{"formula": "2H-LaBr₂", "sg": "P6₃/mmc, no. 194", "case": "lanthanum-site strontium (Sr_La), 1-in-8 replacement", "xc": "PBE+D3(BJ)", "remark": "doubtful", "density of electronic states g(E) within roughly 0.4 eV on either side of the Fermi level [states/eV per atom]": 0.830}
{"formula": "auricupride (AuCu₃)", "case": "gold-site mercury (Hg_Au), 1-in-8 replacement", "xc": "RPBE", "density of electronic states g(E) within roughly 0.4 eV on either side of the Fermi level [states/eV per atom]": 0.304}
{"formula": "TiW2VO8", "sg": "Cm", "xc": "r²SCAN", "density of electronic states g(E) within roughly 0.4 eV on either side of the Fermi level [states/eV per atom]": 0.275, "spin polarization P close to the Fermi level [%]": 19.19, "maximum spin magnetic moment on a single atom [μB]": 1.102}
{"formula": "tetragonal LaFeSi", "sg": "P4/nmm, no. 129", "xc": "GGA-PBEsol", "density of electronic states g(E) within roughly 0.4 eV on either side of the Fermi level [states/eV per atom]": 0.866}
{"formula": "orthorhombic ZrTiN", "sg": "Pmn2₁, no. 31", "xc": "r²SCAN", "density of electronic states g(E) within roughly 0.4 eV on either side of the Fermi level [states/eV per atom]": 0.484}
{"formula": "trigonal Hf₃Zr₃C₄N₂", "sg": "P321, no. 150", "xc": "DFT-LDA", "density of electronic states g(E) within roughly 0.4 eV on either side of the Fermi level [states/eV per atom]": 0.301}
{"formula": "C15 YIr₂", "case": "iridium-site nickel (Ni_Ir), 1-in-16 replacement", "xc": "GGA-PBE", "density of electronic states g(E) within roughly 0.4 eV on either side of the Fermi level [states/eV per atom]": 0.699}
{"formula": "orthorhombic Hf₄Al₃", "sg": "Cmmm, no. 65", "case": "aluminum-site zinc (Zn_Al), 1-in-12 replacement", "xc": "GGA-PBEsol", "density of electronic states g(E) within roughly 0.4 eV on either side of the Fermi level [states/eV per atom]": 0.507}
{"formula": "A15 Cr₃Si", "case": "chromium-site niobium (Nb_Cr), Nb doping level: 16.7%", "xc": "GGA-PBEsol", "density of electronic states g(E) within roughly 0.4 eV on either side of the Fermi level [states/eV per atom]": 0.654}
{"formula": "hexagonal NbMoSe₄", "sg": "P-6m2, no. 187", "case": "neutral vacancy on the molybdenum sublattice (V_Mo), 24 atoms/cell", "xc": "PBE+D3(BJ)", "density of electronic states g(E) within roughly 0.4 eV on either side of the Fermi level [states/eV per atom]": 0.702}
{"formula": "filled skutterudite LaFe₄P₁₂", "case": "neutral vacancy on the iron sublattice (V_Fe), 34 atoms/cell", "xc": "GGA-PBE", "remark": "doubtful: the average over energy may be far from the value at the Fermi level itself, and can even change the other way", "density of electronic states g(E) within roughly 0.4 eV on either side of the Fermi level [states/eV per atom]": 0.241}
{"formula": "orthorhombic TiTaAl₄", "sg": "Amm2, no. 38", "xc": "r²SCAN", "density of electronic states g(E) within roughly 0.4 eV on either side of the Fermi level [states/eV per atom]": 0.402}
{"formula": "InBNSb", "sg": "R3m", "case": "S substituting for N, 1 in 7", "xc": "GGA-PBEsol", "density of electronic states g(E) within roughly 0.4 eV on either side of the Fermi level [states/eV per atom]": 0.144}
{"formula": "cubic AuSn₂", "sg": "Fm-3m, no. 225", "case": "neutral tin self-interstitial (Snᵢ), 24 atoms/cell", "xc": "r2SCAN+rVV10", "density of electronic states g(E) within roughly 0.4 eV on either side of the Fermi level [states/eV per atom]": 0.434}
{"formula": "trigonal Zr₃STe₅", "sg": "P3m1, no. 156", "case": "tellurium-site bismuth (Bi_Te) (site 4 of 5), 1-in-20 replacement", "xc": "r2SCAN+rVV10", "density of electronic states g(E) within roughly 0.4 eV on either side of the Fermi level [states/eV per atom]": 0.305}
{"formula": "B2 CoFe", "sg": "Pm-3m, no. 221", "xc": "WC", "remark": "doubtful", "density of electronic states g(E) within roughly 0.4 eV on either side of the Fermi level [states/eV per atom]": 0.657, "spin polarization P close to the Fermi level [%]": -55.31}
{"formula": "tetragonal YCuAs₂", "sg": "P4/nmm, no. 129", "case": "arsenic-site gallium (Ga_As) (4-fold site), 1-in-16 replacement", "xc": "r²SCAN", "density of electronic states g(E) within roughly 0.4 eV on either side of the Fermi level [states/eV per atom]": 0.261}
{"formula": "AlB2-type MnB₂", "sg": "P6/mmm, no. 191", "experimental value": "ordered moment 2.6 μB (powder, for Mn, neutron diffraction)", "xc": "r²SCAN", "density of electronic states g(E) within roughly 0.4 eV on either side of the Fermi level [states/eV per atom]": 0.146, "maximum spin magnetic moment on a single atom [μB]": 3.049}
{"formula": "hexagonal Nb₂S₃Se", "sg": "P-6m2, no. 187", "case": "neutral vacancy on the niobium sublattice (V_Nb) (site 1 of 3), 36 atoms/cell", "xc": "GFN1-xTB (tight binding)", "density of electronic states g(E) within roughly 0.4 eV on either side of the Fermi level [states/eV per atom]": 1.005}
{"formula": "monoclinic HfCoNiSi₂", "sg": "C2/m, no. 12", "case": "cobalt-site zinc (Zn_Co), 1-in-6 replacement", "xc": "r²SCAN", "density of electronic states g(E) within roughly 0.4 eV on either side of the Fermi level [states/eV per atom]": 0.433, "spin polarization P close to the Fermi level [%]": -1.22, "maximum spin magnetic moment on a single atom [μB]": 0.773}
{"formula": "1T-TiSe2", "sg": "P-3m1", "case": "Sc substituting for Ti, under -3.6% of biaxial strain in the (0001) plane, 1 in 9", "xc": "optB88-vdW", "density of electronic states g(E) within roughly 0.4 eV on either side of the Fermi level [states/eV per atom]": 0.331}
{"formula": "trigonal Cu₆SeS₅", "sg": "P3m1, no. 156", "xc": "PW91", "density of electronic states g(E) within roughly 0.4 eV on either side of the Fermi level [states/eV per atom]": 0.348}
{"formula": "trigonal RuCu₂Al₆", "sg": "P-3m1, no. 164", "case": "copper-site nickel (Ni_Cu), 1-in-8 replacement", "xc": "revTPSS", "density of electronic states g(E) within roughly 0.4 eV on either side of the Fermi level [states/eV per atom]": 0.389}
{"formula": "beta-Mn-type Mo₃Al₂C", "case": "neutral vacancy on the aluminum sublattice (V_Al), 24 atoms/cell", "xc": "GGA-PBEsol", "density of electronic states g(E) within roughly 0.4 eV on either side of the Fermi level [states/eV per atom]": 0.566}
{"formula": "trigonal Ga₂Al₂N₃P", "sg": "P3m1, no. 156", "xc": "GGA-PBE", "density of electronic states g(E) within roughly 0.4 eV on either side of the Fermi level [states/eV per atom]": 0.070}
{"formula": "monoclinic NbW₃S₅Se₃", "sg": "Cm, no. 8", "case": "neutral vacancy on the tungsten sublattice (V_W) (next to 5 S and 1 Se), 24 atoms/cell", "xc": "rev-vdW-DF2", "remark": "doubtful", "density of electronic states g(E) within roughly 0.4 eV on either side of the Fermi level [states/eV per atom]": 0.444}
{"formula": "hexagonal AlB₂", "sg": "P6/mmm, no. 191", "case": "aluminum-site cadmium (Cd_Al), 1-in-8 replacement", "xc": "GGA-PBE", "density of electronic states g(E) within roughly 0.4 eV on either side of the Fermi level [states/eV per atom]": 0.140}
{"formula": "Sb4Se2STe3", "sg": "Cm", "xc": "GGA-PBEsol", "density of electronic states g(E) within roughly 0.4 eV on either side of the Fermi level [states/eV per atom]": 0.316}
{"formula": "rock-salt TaC", "sg": "Fm-3m, no. 225", "xc": "GGA-PBEsol", "remark": "doubtful", "density of electronic states g(E) within roughly 0.4 eV on either side of the Fermi level [states/eV per atom]": 0.318}
{"formula": "MoTe2", "sg": "P21/m", "xc": "r2SCAN+rVV10", "density of electronic states g(E) within roughly 0.4 eV on either side of the Fermi level [states/eV per atom]": 0.308}
{"formula": "tetragonal Ta₂Ga₃", "sg": "P4/m, no. 83", "case": "gallium-site mercury (Hg_Ga) (next to 4 Ga and 8 Ta), 1-in-18 replacement", "xc": "DFT-LDA", "density of electronic states g(E) within roughly 0.4 eV on either side of the Fermi level [states/eV per atom]": 0.443}
{"formula": "hexagonal InVP₂Br₂", "sg": "P-6m2, no. 187", "case": "phosphorus-site silicon (Si_P), Si doping level: 12.5%", "xc": "PBE+D3(BJ)", "density of electronic states g(E) within roughly 0.4 eV on either side of the Fermi level [states/eV per atom]": 0.547}